Simulation summary

When perovskite iron(II) titanate (Pnma) is calculated with GGA-PBEsol (remark: not the ground state), the volume is 10 Å³/atom. Experimentally, FeTiO3 (R-3) has a volume of 10.53 Å³/atom (diffraction).
When Cu$_{2}$Fe$_{3}$ (P$\bar{3}$m1) is calculated with MACE-MPA-0 (machine-learned potential), the volume is 13 Å³/atom.
When Rh$_{3}$Ag$_{2}$Co$_{2}$ (Cm) is calculated with GGA-PBEsol, the volume is 14 Å³/atom.
When Sn$_{2}$TaS$_{6}$ (R$\bar{3}$) is calculated with rVV10, the volume is 23 Å³/atom.
When B2S3 (P3121) is calculated with MACE-MPA-0+D3(BJ) (machine-learned potential), the volume is 18 Å³/atom. Experimentally, B2S3 (P21/c) has a volume of 20.04 Å³/atom (diffraction).
We ran BEEF-vdW on Al$_{7}$Co$_{2}$Fe$_{2}$ (C2/m) (remark: doubtful) and found that its volume is 13 Å³/atom.
We ran r²SCAN on tetragonal calcium titanate (I4/mcm) (-0.75% [110] uniaxial strain) and found that its volume is 11 Å³/atom. When unstrained CaTiO3 (I4/mcm) is measured, the volume is 11.76 Å³/atom (298 K, diffraction).
We ran GGA-PBEsol on Sn$_{5}$C$_{3}$Ge$_{2}$ (P3m1) and found that its volume is 20 Å³/atom.